Simulation summary

SnO (Pmn2<sub>1</sub>), nanosheet, 2-layer stack / r²SCAN+rVV10 / calculated E<sub>g</sub>^dir 2.663 eV; vs lab value: bulk SnO (P4/nmm): smallest direct gap 2.5 eV
TiVCo<sub>2</sub>Si<sub>2</sub> (Pmn2<sub>1</sub>), neutral point defect Si<sub>Co</sub> (site 2 of 2), 24-atom host supercell / optB86b-vdW / DOS near E<sub>F</sub> (about ±0.4 eV) 0.747 states/eV per atom
LaRuSi (P4/nmm), point defect Fe<sub>Ru</sub>, 1/8 substitution / SCAN / DOS near E<sub>F</sub> (about ±0.4 eV) 0.635 states/eV per atom
ordered Hf<sub>0.5</sub>Zr<sub>0.5</sub>O<sub>2</sub> (P2<sub>1</sub>), (001) surface, 5.2 Å thick film / GGA-PBEsol / specific surface energy 2.60 J m⁻²
FeSb2 (Pnnm), (001) surface, 6.2 Å film / GGA-PBEsol (remark: doubtful) / mean distance to the closest neighbouring atom 2.439 Å / distance between the top and bottom atomic planes of the slab 4.522 Å / shortest interatomic distance 2.418 Å
Sn<sub>3</sub>Ge<sub>6</sub>SeS<sub>5</sub>Te<sub>3</sub> (P31m) / GLLB-SC (remark: doubtful) / harmonic average of the effective mass of holes over crystal directions 0.328 m0
ordered Hf<sub>0.25</sub>Zr<sub>0.75</sub>O<sub>2</sub> (Amm2) / PET-MAD-S 1.6 (machine-learned potential) / mean atomic volume 11.3 Å³ per atom
Li, (110) film, about 11 Å thick, with Sc for the outermost Li / GGA-PBE / DOS near E<sub>F</sub> (about ±0.2 eV) 1.203 states/eV per atom
rock-salt KCl (Fm-3m) / PBE0 / calculated band gap 7.37 eV; vs lab value: band gap 8.5 eV
NiCu<sub>6</sub> (C2/m), (100) surface, 4.1 Å thick film / GGA-PBEsol / vacuum work function 4.80 eV
Li<sub>2</sub>AgAl (F-43m), neutral point defect Ag<sub>Al</sub>, 32-atom host supercell / LDA / DOS near E<sub>F</sub> (about ±0.4 eV) 0.325 states/eV per atom
LiPd<sub>2</sub>Tl (I4/mmm), point defect Pb<sub>Tl</sub>, 1/8 substitution / LAK (remark: doubtful: it includes the strain energy of another functional's geometry) / ΔE<sub>sub</sub> -0.21 eV
NiGaS2Br2 (Pmm2), neutral S interstitial, 24-atom cell / r²SCAN / DOS near E<sub>F</sub> (about ±0.4 eV) 0.203 states/eV per atom / spin polarization ratio near the Fermi energy 25.22 % / M<sub>tot</sub> per cell 1.601 Bohr magnetons / largest on-site spin moment 0.393 Bohr magnetons
GeSi7 (Amm2) / GGA-PBE / unit-cell parameter a 3.897 Å / cell parameter along the b axis 7.791 Å / lattice constant c 11.01 Å
HfZrTiN<sub>3</sub> (Imm2) / r²SCAN (remark: doubtful: it includes the strain energy of another functional's geometry) / formation enthalpy -1.89 eV/atom
HfTiNbN<sub>3</sub> (Imm2), neutral point defect V<sub>Hf</sub>, 30-atom supercell, referenced to the pure elements / PET-OMat-S (machine-learned potential) / E<sub>form</sub> 2.33 eV
epsilon-MoO<sub>3</sub>, nanosheet, layer number N = 1 / vdW-DF-cx / cleaving energy 0.36 J m⁻²
Hf<sub>5</sub>Zr (P-6m2) / GGA-PBEsol / stiffness matrix element C33 203.3 GPa / stiffness matrix element C44 46.29 GPa
TiTa3C3 (R3m), P substituting for C (site 1 of 3), 4.76% P / LDA / unit-cell parameter a 3.086 Å / lattice constant c 30.01 Å / average distance from the impurity site to the 6 nearest atoms 2.330 Å / lattice volume change on a per-atom basis 1.649 %
hexagonal Gd<sub>2</sub>O<sub>3</sub>, (0001) surface, 17.5 Å thick film / GGA-PBEsol / mean distance to the closest neighbouring atom 2.300 Å / distance between the top and bottom atomic planes of the slab 15.85 Å / shortest interatomic distance 2.229 Å
AsP (C2), nanosheet, layer number N = 1 / PBE+rVV10L / E<sub>vac</sub> − E<sub>VBM</sub> 4.57 eV
BC<sub>2</sub>N (P222<sub>1</sub>), neutral point defect V<sub>N</sub>, biaxially strained by -0.8% in the (010) plane, supercell of 64 atoms, pure-element chemical potentials / SevenNet-0 (machine-learned potential) / E<sub>form</sub> 4.29 eV
RuCuAl4 (I422), (100) surface, 8.9 Å film / GGA-PBEsol / specific surface energy 1.86 J m⁻²
ordered LiZnP<sub>0.5</sub>As<sub>0.5</sub> (R3m), biaxially strained by +1.2% in the (0001) plane ({111} in cubic notation) / HSE06 / calculated widest DOS gap near the Fermi level E<sub>F</sub> 1.765 eV / calculated E<sub>gap</sub> (HOMO-LUMO) 1.765 eV
ordered SnS<sub>1.4</sub>Se<sub>0.6</sub> (P3m1), point defect As<sub>S</sub> (site 6 of 7), with 4.76% arsenic / HSE06+D3(BJ) (remark: doubtful: differences from other cells or methods may come from unequal k-meshes, smearings or other settings) / calculated widest DOS gap near the Fermi level E<sub>F</sub> 0.350 eV / calculated E<sub>gap</sub> (HOMO-LUMO) 0.350 eV / M<sub>tot</sub> per cell 1 Bohr magnetons / largest on-site spin moment 0.251 Bohr magnetons; vs lab value: undoped SnS1.4Se0.6 (alloy, P-3m1): band gap 1.65 eV (300 K, optical absorption)
VS<sub>2</sub> (P-3m1), nanosheet, layer number N = 1 / r²SCAN+rVV10 / cleaving energy 0.40 J m⁻²
ε-Au<sub>3</sub>In, (100) surface, 9.6 Å thick film / GGA-PBE / vacuum work function 4.81 eV
Mg<sub>2</sub>Cd<sub>3</sub>ZnO<sub>6</sub> (C2/m) / revPBE / energy relative to the composition-weighted average of Mg<sub>5</sub>ZnO<sub>6</sub> and Cd<sub>5</sub>ZnO<sub>6</sub> in their C2/m forms 27.38 meV per atom
HfZrCN (P4/mmm) / GGA-PBEsol (remark: doubtful: it includes the strain energy of another functional's geometry) / formation enthalpy -1.51 eV/atom
PtCoCuNi<sub>5</sub> (I2<sub>1</sub>2<sub>1</sub>2<sub>1</sub>) / EAM (force field) / shear sound speed (polycrystalline) 2.549 km s⁻¹ / Debye temperature from elastic constants 379.7 K
AlN, film with its surfaces parallel to the (110) planes, approx. thickness 11 Å, Sc instead of the outermost Al / HSE06 / calculated band gap 2.36 eV
ordered BiSbS<sub>1.5</sub>Te<sub>1.5</sub> (Cm), nanosheet, 2-layer stack / LDA / E<sub>vac</sub> − E<sub>CBM</sub> 4.88 eV